1. chalcopyrite CuAlTe2: HSE06 hybrid DFT theoretical minimum direct band gap 2.19 eV; vs measured: band gap = 2.06 eV
2. Bi3AsO6 (C2/c): HSE06 hybrid DFT theoretical minimum direct band gap 3.03 eV
3. Ni3Al4O9 (P-1): HSE06 hybrid DFT theoretical minimum direct band gap 4.53 eV
4. NdGaO3 (R-3c): HSE06 hybrid DFT (remark: 4f levels left out) theoretical minimum direct band gap 5.78 eV, theoretical band gap with SOC 5.71 eV; vs measured: NdGaO3 (Pnma): smallest direct gap = 6.29 eV (generalized ellipsometry), band gap = 3.8 eV (single crystal)
5. ZnHfO3 (R3c): HSE06 hybrid DFT theoretical minimum direct band gap 5.34 eV, density 8.36 g/cc
6. Sc2Te3 (R-3m): r2SCAN+rVV10 theoretical minimum direct band gap 1.37 eV
7. In2Ti5O12 (C2/m): HSE06 hybrid DFT theoretical minimum direct band gap 3.00 eV
8. PbF3 (P42/m): HSE06+D3 theoretical minimum direct band gap 3.56 eV, theoretical band gap with SOC 3.48 eV, density 7.06 g/cc, ΔE vs. competing phases -30 meV atom⁻¹
9. SrMg2Te3 (Pnma): HSE06 hybrid DFT theoretical minimum direct band gap 2.39 eV, theoretical band gap with SOC 2.09 eV
10. Ac2MgO4 (I4/mmm): HSE06 hybrid DFT theoretical minimum direct band gap 3.87 eV, density 8.06 g/cc, ΔE vs. competing phases 148 meV atom⁻¹
11. Mn4O4(HF)2(H5O2)(OH)4F5 (P-1): HSE06 hybrid DFT theoretical minimum direct band gap 3.11 eV
12. LiBaSr2Mg2CuP4 (P3): HSE06 hybrid DFT theoretical minimum direct band gap 1.79 eV, theoretical band gap with SOC 1.28 eV, density 3.64 g/cc, ΔE vs. competing phases 20 meV atom⁻¹
13. Na3CaBiO5 (C2/m): HSE06 hybrid DFT theoretical minimum direct band gap 3.13 eV, theoretical band gap with SOC 3.08 eV
14. antifluorite K2O (Fm-3m): HSE06 hybrid DFT theoretical minimum direct band gap 3.66 eV
15. Be5TiN4 (Pmma): HSE06 hybrid DFT theoretical minimum direct band gap 1.75 eV
16. GeAs (Cmc21): r2SCAN meta-GGA theoretical minimum direct band gap 1.51 eV; vs measured: GeAs (monoclinic layered, C2/m): band gap = 0.8 eV (single crystal, 77 K, scanning tunnelling spectroscopy)